Task: estimate the HSE03 result for Hf3Ge2 [P4/mbm, No. 127] (pressurized to 10 GPa).
Answer: calculated band gap 0.00 eV
Experiment gives Hf3Ge2 (P4/mbm) at ambient pressure a band gap of 0 eV (metallic, no gap).